Computed values

With HSE06, we obtain for rhombohedral NaYbS2 (R-3m) ([0001] axis strained uniaxially by +1%) (remark: 4f levels left out) a computed smallest direct gap of 4.284 eV.
Calculations on wurtzite LiI (under biaxial strain of -2.25% in the (0001) plane) with PBE+D3 yield an effective mass of electrons of 0.34 m_0.
Calculations on Pt3Cu3Al2 (R-3m) with vdW-DF-cx yield a mean density of states in a window of roughly ±0.2 eV centred on E_F of 0.313 states/eV per atom.
With r²SCAN+rVV10, we obtain for rhombohedral ordered In1.5Ga0.5O3 (R3) (under biaxial strain of +2.4% in the (11-20) plane) a computed band gap of 1.77 eV.
Calculations on a nanosheet of GaSb3SeTe5 with PET-OMAD-S (machine-learned potential) (remark: without LO-TO splitting) yield a highest phonon wavenumber at q = 0 (without LO–TO splitting) of 183 cm^-1.
With r2SCAN, we obtain for rock salt HfC an average volume per atom of 12.5 Å^3/atom.
Calculations on 14H-SiC (under biaxial strain of -1.5% in the (10-10) plane) with PBE yield an average volume per atom of 10.2 Å^3/atom. Experiment gives unstrained SiC (P3m1) a volume of 10.35 Å³/atom (diffraction).
Calculations on hexagonal TiTaSi2 (P-6m2) (sheared by +2.25% between the [11-20] and [0001] axes) with PBEsol yield a mean density of states in a window of roughly ±0.2 eV centred on E_F of 0.420 states/eV per atom, an average band velocity magnitude at E_F of 6.538 10⁵ m/s, a strain energy of 2.987 meV atom⁻¹ and a tangential stress of 2.794 GPa.
With rev-vdW-DF2, we obtain for orthorhombic TlBiMo2O6 (Pmm2) (under biaxial strain of +3% in the (100) plane) a mean density of states in a window of roughly ±0.2 eV centred on E_F of 0.365 states/eV per atom and a mean in-plane stress (negative in compression) of 8.243 GPa.
Calculations on tetragonal Cd6S5Se (P-4m2) with PET-OMAD-S+D3(BJ) (machine-learned potential) yield an elastic stiffness coefficient c44 of 22.38 GPa, a ν (Hill average) of 0.392, a longitudinal sound speed in the polycrystalline material of 4.016 km s⁻¹, a transverse elastic wave velocity in the polycrystal of 1.692 km s⁻¹ and an elastic Debye temperature θ_D of 196.0 K.
With Stillinger-Weber (force field), we obtain for trigonal ordered Hg0.5Zn0.5Te (P3m1) (under biaxial strain of -0.75% in the (0001) plane) an average volume per atom of 30.6 Å^3/atom.
With PW91, we obtain for hexagonal ordered Ge0.5Sn0.5O2 (P-6m2) an average volume per atom of 26.1 Å^3/atom.